Task: estimate the r²SCAN+U result for BaMn(SeO4)2 (R-3).
Answer: formation energy -1.62 eV per atom

Task: estimate the DFT-r2SCAN result for the 4f core orbital of tantalum in M-type gadolinium tantalate (reference: tantalum, in space group 229).
Answer: binding energy with respect to the top of the valence band 23.28 eV, core-level binding energy shift 1.68 eV, initial-state contribution to the core-level shift -0.24 eV and relaxation contribution to the binding energy shift 1.91 eV

Q: What does DFT-r2SCAN give for B2 Nb1 O6 Rb1 (Pmn21, orthorhombic)?
A: The pressure coefficient dω/dp of the highest optical phonon is 3.6 cm-1/GPa, the −d ln ω_max/d ln V is 0.11 and the bulk modulus is 47 GPa.

Task: estimate the DFT-HSE06 result for Al1 Gd3 O6 (Cmc21, orthorhombic).
Answer: ε_inf 3.68, refraction index 1.92, Δn 0.018, R (below Eg) 0.099 and electronic part of the polarisability (αel) 15.4 Å³ per formula unit

Task: estimate the DFT-r2SCAN result for Ba1 F1 S2 Sc1 (P4/mmm, tetragonal) (temperature: 300 K).
Answer: phonon frequency at 50% of cumulative κ_lat (grain size 100 nm) 170 cm⁻¹ and phonon frequency at 90% of cumulative κ_lat (grain size 100 nm) 294 cm⁻¹

Task: estimate the DFT-r2SCAN result for Ca1 Mg3 O4 (Pmmm, orthorhombic).
Answer: Ca RMS displacement per axis at 298 K 0.060 Å, Mg RMS displacement per axis at 298 K 0.072 Å and O RMS displacement per axis at 298 K 0.073 Å

Q: What does r²SCAN and r²SCAN+rVV10 give for Hg1 Te2 Zn1 (Pmc21, orthorhombic)?
A: The ε_inf is 9.82, the ionic permittivity is 4.71, the refraction index is 3.13, the Δn is 0.024, the R (below Eg) is 0.266 and the electronic part of the polarisability (αel) is 22.2 Å³ per formula unit.

Q: What does DFT-r2SCAN give for CsKNi(CN)4 (C2/c)?
A: The average on-site force constant of Cs is 22 N/m, the average on-site force constant of K is 31 N/m, the average on-site force constant of Ni is 403 N/m, the average on-site force constant of C is 718 N/m and the average on-site force constant of N is 611 N/m.

Task: estimate the DFT-r2SCAN result for eta-Mo4Co2C (remark: without LO-TO splitting).
Answer: highest phonon wavenumber at q = 0 (without LO–TO splitting) 665 cm⁻¹

Task: estimate the r²SCAN+U and HSE06 result for NiAl2O4 (P4122).
Answer: ε(0) 8.2
In the lab, NiAl2O4 (alloy, Fd-3m) shows a static permittivity of 8.04 (microwave measurement).

Task: estimate the DFT-r2SCAN result for Ba2 F1 Nb1 O9 P2 (P21, monoclinic).
Answer: formation energy -3.06 eV per atom

Task: estimate the DFT-r2SCAN result for Cu1 Sc1 Se3 Sr1 (Cmcm, orthorhombic).
Answer: F_vib(50 K) 25 meV atom⁻¹, F_vib(100 K) 20 meV atom⁻¹, F_vib(200 K) -2 meV atom⁻¹, F_vib(298 K) -36 meV atom⁻¹, F_vib(600 K) -184 meV atom⁻¹ and F_vib(1000 K) -440 meV atom⁻¹

Task: estimate the DFT-r2SCAN result for Al1 Ir1 Ru1 Ti1 (F-43m, cubic) (temperature: 600 K).
Answer: phonon frequency at 50% of cumulative κ_lat (grain size 100 nm) 110 cm⁻¹ and phonon frequency at 90% of cumulative κ_lat (grain size 100 nm) 290 cm⁻¹

Task: estimate the r²SCAN + SOC result for As1 Ga1 Pd5 (P4/mmm, tetragonal) (remark: The undoped crystal's own electrons and holes change the coefficient by 10 μV/K or more up to 10²⁰ per cm³ at 300 K, up to 10²¹ at 600 K and up to 10²¹ at 900 K, and the second set's often at heavier doping and lower temperature too. Those values hang on the overlap, and on giving electrons and holes the same relaxation time. r2SCAN can close a real gap).
Answer: relaxation-time-normalized electrical conductivity of the undoped crystal parallel to the a axis at 300 K 180 ×10¹⁸ per Ω m s, relaxation-time-normalized electrical conductivity of the undoped crystal parallel to the a axis at 600 K 180 ×10¹⁸ per Ω m s, relaxation-time-normalized electrical conductivity of the undoped crystal parallel to the a axis at 900 K 180 ×10¹⁸ per Ω m s, intrinsic c-axis conductivity normalised by the relaxation time τ at 300 K 220 ×10¹⁸ per Ω m s, intrinsic c-axis conductivity normalised by the relaxation time τ at 600 K 230 ×10¹⁸ per Ω m s and intrinsic c-axis conductivity normalised by the relaxation time τ at 900 K 240 ×10¹⁸ per Ω m s

Q: What does DFT-r2SCAN give for S8 V9 (P1, triclinic)?
A: The F_vib(50 K) is 46 meV atom⁻¹, the F_vib(100 K) is 45 meV atom⁻¹, the F_vib(200 K) is 34 meV atom⁻¹, the F_vib(298 K) is 14 meV atom⁻¹, the F_vib(600 K) is -88 meV atom⁻¹ and the F_vib(1000 K) is -282 meV atom⁻¹.

Q: What does r²SCAN + SOC give for holes in the valence band of Ba2 Bi2 Ca1 (Cmc21, orthorhombic) (remark: The undoped crystal's own electrons and holes change the coefficient by 10 μV/K or more up to 10¹⁸ per cm³ at 900 K, and the second set's often at heavier doping and lower temperature too. Those values hang on the gap, and on giving electrons and holes the same relaxation time. r2SCAN usually makes a gap too narrow. HSE06 gives these bands a gap of 0.95 eV)?
A: The Seebeck coefficient (1e+18 cm⁻³ doping, 900 K) is 210 μV/K, the Seebeck coefficient (1e+19 cm⁻³ doping, 900 K) is 435 μV/K, the Seebeck coefficient (1e+20 cm⁻³ doping, 900 K) is 250 μV/K and the Seebeck coefficient (1e+21 cm⁻³ doping, 900 K) is 87 μV/K.

Q: What does HSE06 + SOC give for holes in BiInS2 (C2/m)?
A: The Seebeck coefficient (1e+18 cm⁻³ doping, 600 K) is 26 μV/K, the Seebeck coefficient (1e+19 cm⁻³ doping, 600 K) is 27 μV/K, the Seebeck coefficient (1e+20 cm⁻³ doping, 600 K) is 32 μV/K and the Seebeck coefficient (1e+21 cm⁻³ doping, 600 K) is 15 μV/K.

Q: What does DFT-r2SCAN give for Be1 Cd1 Ge2 P4 (I-4, tetragonal) (temperature: 600 K)?
A: The median phonon mean free path for heat conduction is 150 nm, the v_median of heat-carrying phonons is 2.9 km s⁻¹ and the median τ of heat-carrying phonons is 47 ps.

Task: estimate the r²SCAN + SOC result for electrons in the conduction band of Ca1 O6 Sn1 Te1 (P312, trigonal).
Answer: Seebeck coefficient (1e+18 cm⁻³ doping, 600 K) -478 μV/K, Seebeck coefficient (1e+19 cm⁻³ doping, 600 K) -283 μV/K and Seebeck coefficient (1e+20 cm⁻³ doping, 600 K) -114 μV/K

Task: estimate the HSE06 + SOC result for S2 Sn1 Sr2 Te2 (P21/m, monoclinic).
Answer: S_undoped(600 K) with DOS scattering -240 μV/K and S_undoped(900 K) with DOS scattering -228 μV/K

Q: What does HSE06 + SOC give for holes in BaTiGeO5 (C2/c)?
A: The Seebeck coefficient (1e+18 cm⁻³ doping, 900 K) is 872 μV/K, the Seebeck coefficient (1e+19 cm⁻³ doping, 900 K) is 674 μV/K, the Seebeck coefficient (1e+20 cm⁻³ doping, 900 K) is 475 μV/K and the Seebeck coefficient (1e+21 cm⁻³ doping, 900 K) is 277 μV/K.

Task: estimate the DFT-r2SCAN result for Na4TiO4 (sodium orthotitanate) (P-1, triclinic).
Answer: V/N 13.9 A^3/atom

Task: estimate the r²SCAN+rVV10 result for Y(NH3)(BH4)3 (monoammine yttrium borohydride) (Cmc21, orthorhombic) (remark: has imaginary modes; without LO-TO splitting).
Answer: highest phonon wavenumber at q = 0 (without LO–TO splitting) 3529 cm⁻¹

Q: What does DFT-r2SCAN give for Ge1 N4 Sn1 Zn2 (I-4, tetragonal) (temperature: 600 K)?
A: The a-axis lattice thermal conductivity is 20 W/(m K), the b-direction phonon thermal conductivity kph is 20 W/(m K) and the κL along c is 20 W/(m K).